r²SCAN+SOC predicts that BaPt3Cu2 (P6/mmm) (under uniaxial strain of -2.4% in the [0001] direction) has an electronic density of states near the Fermi level (within about 0.2 eV) of 0.532 states/eV per atom, a strain-induced change in total energy of 5.993 meV atom⁻¹ and a uniaxial stress (tension positive) of -4.119 GPa. mTASK gives C14H24Ge2 (C2/m) (remark: doubtful) a hole eff. mass (directional harmonic avg.) of 3.678 mₑ. hybrid DFT (HSE06) predicts that AgPAsN (P1) (remark: doubtful: the cells may differ in a second way, such as a distortion that only some of them made, so their differences needn't come from the stated change) has a theoretical electronic band gap of 0.48 eV. DFT-PBEsol predicts that LiZrRhGe (F-43m) has a hole eff. mass (directional harmonic avg.) of 0.918 mₑ, an arithmetic mean of the Voigt and Reuss shear moduli of 71.17 GPa, a VRH Young's modulus of 184.1 GPa, an elastic constant C11 of 205.8 GPa and an elastic constant C12 of 119.8 GPa. PET-MAD-S 1.6 (machine-learned potential) gives MgAg2F8 (I422) a volume of 12.9 A^3/atom. DFT (r2SCAN) gives nickeline (nickel arsenide) (biaxial ε_∥ = +1.5%, (0001) plane) a volume of 14.3 A^3/atom. In the lab, unstrained NiAs (P63/mmc) shows a volume of 14.07 Å³/atom (diffraction). PET-MAD-S 1.6+D3(BJ) (machine-learned potential) gives C28H12F4N4O2S2 (P-1) (at 1 GPa) a volume of 10.5 A^3/atom. Experiment gives C28H12F4N4O2S2 (P-1) at ambient pressure a volume of 11.58 Å³/atom (298 K, diffraction). hybrid DFT (HSE06) predicts that Ca2Al3GaB4O14 (R3) (remark: doubtful: it includes the strain energy of another functional's geometry) has a formation energy from the elements of -2.88 eV/atom.